Calculated properties

Within HSE03, cubic Ge1 Hf1 Ni1 (F-43m, no. 216) (-1.2% biaxial strain in the (001) plane) (remark: doubtful: the run may have ended in a false, metastable or unconverged electronic or spin state) is found to have a computed band gap Eg of 0.62 eV.
rhombohedral H1 N1 Sr2 (R-3m, no. 166) was studied in HSE06@PBE, where its computed band gap Eg equals 2.93 eV.
WSe2 (R3m) (on the lattice of WS2) was studied in DFT-LDA, where its computed band gap Eg equals 0.64 eV. Experimentally, unstrained WSe2 (2H, P63/mmc) has a band gap of 1.2 eV (bulk, indirect).
Within GGA-PBE, orthorhombic Al1 Cu1 (Pmma, no. 51) is found to have a computed band gap Eg of 0.00 eV. As measured, Al1 Cu1 (body-centered orthorhombic) has a band gap of 0 eV (metallic, no gap).
trigonal ordered Ge0.25Si0.75 (P3m1, no. 156) (-3% biaxial strain in the (0001) plane, other dimensions held) was studied in GFN1-xTB (tight binding), where its computed band gap Eg equals 0.22 eV.
half-Heusler TaCoSn was studied in HSEsol, where its computed band gap Eg equals 1.54 eV.
antifluorite K2S was studied in HSE06@PBE, where its computed band gap Eg equals 3.40 eV.
Within HSE, B1 PbSe (+3.6% uniaxial strain along [001], other dimensions held) is found to have a computed band gap Eg of 0.81 eV. When unstrained PbSe (Fm-3m) is measured, the band gap is 0.27 eV (approximate).
Within GW (G0W0@PBE), α-CaF2 is found to have a computed band gap Eg of 10.62 eV. In the lab, CaF2 (Fm-3m) shows a band gap of 12.0 eV (fluorite).
Nb3Sb (Pm-3n) was studied in DFT-LDA, where its computed band gap Eg equals 0.00 eV. When it is measured, the band gap is 0 eV (a metal, no gap).
β-cristobalite SiO2 (I-42d, no. 122) was studied in HSE06@PBE, where its computed band gap Eg equals 7.72 eV. In experiments on SiO2 (quartz, P3121), the band gap is 9.0 eV (approximate).
Within rev-vdW-DF2, hexagonal Au1 O2 Sc1 (P63/mmc, no. 194) is found to have a computed band gap Eg of 1.85 eV.
Within GW (G0W0@PBE), trigonal ordered In0.5Al0.5P (P3m1, no. 156) (-4.5% biaxial strain in the (0001) plane, other dimensions held) is found to have a computed band gap Eg of 1.80 eV. Measurements on In0.5Al0.5P (zincblende random alloy, F-43m) find a smallest direct gap of 2.6 eV (film, low-temperature optical absorption).
Within DFT-LDA, trigonal ordered Mg0.5Zn0.5Se (P3m1, no. 156) (-1.5% biaxial strain in the (0001) plane) is found to have a computed band gap Eg of 1.62 eV.
Within HSE06+D3(BJ), cubic B1 N1 (F-43m, no. 216) is found to have a computed band gap Eg of 5.80 eV. Experiment gives it a band gap of 6.0 eV (cubic, uncertainty 0.5 eV, X-ray emission spectra).
Within AM05, ferroelectric LiNbO3 (at 4 GPa) is found to have a computed band gap Eg of 3.44 eV. Experimentally, LiNbO3 (trigonal, R3c) at ambient pressure has a band gap of 4.2 eV (single crystal).
Within r²SCAN, cubic ordered Li2Se0.25S0.75 (Pm-3m, no. 221) is found to have a computed band gap Eg of 3.60 eV.
tetragonal ordered Sc0.5Al0.5N (P4/mmm, no. 123) was studied in GGA-PBEsol, where its computed band gap Eg equals 0.60 eV.
trigonal Al1 N2 Y1 (P3m1, no. 156) (at 1.5 GPa) was studied in HSE06@PBE, where its computed band gap Eg equals 2.92 eV.
Within GW (G0W0@PBE), trigonal B1 Ga1 P2 (P3m1, no. 156) (+3% biaxial strain in the (0001) plane) is found to have a computed band gap Eg of 1.27 eV.
rhombohedral Br1 Na1 O3 (R3m, no. 160) was studied in HSE, where its computed band gap Eg equals 4.86 eV. Experiment gives Br1 Na1 O3 (P213) an optical gap of 4.85 eV (single crystal, fundamental absorption, indirect transitions, optical absorption).
Within GW (G0W0@PBE), zinc-blende AlP (F-43m) (-1% biaxial strain in the (001) plane) is found to have a computed band gap Eg of 2.23 eV. In the lab, unstrained AlP (F-43m) shows a band gap of 2.45 eV (300 K, indirect absorption edge).
trigonal Al3 N2 P1 (P3m1, no. 156) was studied in HSE03, where its computed band gap Eg equals 0.00 eV.
Within GGA-PBEsol, trigonal La1 O3 Y1 (P3m1, no. 156) (at 6 GPa) is found to have a computed band gap Eg of 4.04 eV.
tetragonal Ge1 Hf2 (I4/mcm, no. 140) (at 3 GPa) was studied in GGA-PBEsol, where its computed band gap Eg equals 0.00 eV. As measured, Ge1 Hf2 (I4/mcm) at ambient pressure has a band gap of 0 eV (metallic, no gap).
tetragonal Al1 B2 N3 (I-4m2, no. 119) was studied in MS2, where its computed band gap Eg equals 3.62 eV.
antifluorite Ca2Ge was studied in HSE06@PBE, where its computed band gap Eg equals 1.09 eV.
tetragonal Al3 Co1 (P4/mmm, no. 123) was studied in GGA-PBE, where its computed band gap Eg equals 0.00 eV.
Within PBE0@PBE, B2AsSb (R3m) (+1.5% uniaxial strain along [0001]) is found to have a computed band gap Eg of 1.83 eV.
rhombohedral Ge1 N1 Na1 O1 (R3m, no. 160) was studied in WC, where its computed band gap Eg equals 0.34 eV.
rhombohedral Al1 As1 B1 N1 (R3m, no. 160) (-3% uniaxial strain along [0001]) was studied in GW (G0W0@PBE), where its computed band gap Eg equals 1.24 eV.
wurtzite ZnO (P63mc, no. 186) (at 8 GPa) was studied in GW (G0W0@PBE), where its computed band gap Eg equals 2.20 eV. Measurements on ZnO (wurtzite, P63mc) at ambient pressure find a band gap of 3.2 eV.